{"compound": "Bi4SnTe7", "space_group": "P-3m1", "system": "under biaxial strain of +1.5% in the (0001) plane", "method": "HSE06@PBE", "remark": "doubtful: the step to a band edge, which was taken from another method's bands, may not hold here", "calculated band gap [eV]": 0.46}
{"compound": "NbCrGe", "space_group": "P-62m", "method": "PW91", "calculated band gap [eV]": 0.00}
{"compound": "SnLiKN2", "space_group": "P-4m2", "system": "under biaxial strain of -1% in the (100) plane", "method": "HSE06@PBE", "calculated band gap [eV]": 1.58}
{"compound": "Ni3S2", "space_group": "R32", "method": "TPSS", "calculated band gap [eV]": 0.00, "lab value": "band gap = 0 eV (a metal, no gap)"}
{"compound": "ReTiS2Se2", "space_group": "P3m1", "method": "DFT-LDA", "calculated band gap [eV]": 0.00}
{"compound": "CuAgS", "space_group": "Cmcm", "system": "uniaxially strained by +2.4% along [100], zero transverse strain", "method": "DFT (r2SCAN)", "calculated band gap [eV]": 0.62, "lab value": "unstrained CuAgS (room-temperature orthorhombic (beta), Cmc21): band gap = 0.9 eV (optical diffuse reflectance)"}
{"compound": "Ca3NAs", "space_group": "Pm-3m", "system": "using the Ca3NP cell parameters", "method": "PBE+D3", "calculated band gap [eV]": 0.65}
{"compound": "ordered Sn0.125Si0.875C", "space_group": "P3m1", "system": "+2.25% [11-20]/[0001] shear strain", "method": "DFT (PBE)", "calculated band gap [eV]": 0.81}